[revPBE] NbVLi2O6 (R3, No. 146), in the Li2TaNbO6 lattice: theoretical band gap = 2.55 eV
[DFT-PBE] W3Cr3B (Fd-3m): unit cell dimension a = 11.32 angstrom
[DFT-PBE] AlGaInN3 (I4mm, No. 107) (remark: doubtful: the gap is so narrow that the bands may be crossed or inverted): theoretical smallest direct gap = 1.296 eV
[HSE06@PBE] Sn2Cs2Br3I3 (Pmmm, No. 47), (001) plane strained biaxially by -0.75%: theoretical smallest direct gap = 0.814 eV; vs lab value: unstrained Sn2Cs2Br3I3 (alloy, Pm-3m): band gap 1.56 eV (diffuse reflectance)
[DFT-PBE] α-Si3N4, (0001) plane strained biaxially by +0.75%: m_e* = 0.72 m₀; vs lab value: Si3N4 (amorphous): electron mass 0.5 m_e (film, approximate value)
[DFT-r2SCAN] ZnHgCd2S4 (P3m1, No. 156), (0001) plane strained biaxially by +1.6%: theoretical smallest direct gap = 1.063 eV
[rev-vdW-DF2] NbZr3O8 (P-4m2), at 4.5 GPa (remark: doubtful): DOS within ~0.4 eV of E_F = 0.256 states/eV per atom
[HSEsol] KNaCr2Se4 (C2/m), spins alternating (100) planes: theoretical band gap = 1.74 eV